First-principles data

| Formula | Space group | experiment | Method | V/N [A^3/atom] |
|---|---|---|---|---|
| AgAlTe2 | I-42d | volume 29.31 Å³/atom (diffraction) | BEEF-vdW | 32.2 |
| olivine-type LiMgPO4 | - | volume 10.05 Å³/atom (diffraction) | r2SCAN+D4 | 9.8 |
| rock-salt RbH | Fm-3m | volume 27.35 Å³/atom (298 K, diffraction) | revPBE+D3 | 26.9 |
| A15 V3Si | #223 | volume 13.30 Å³/atom (diffraction) | r2SCANh | 12.7 |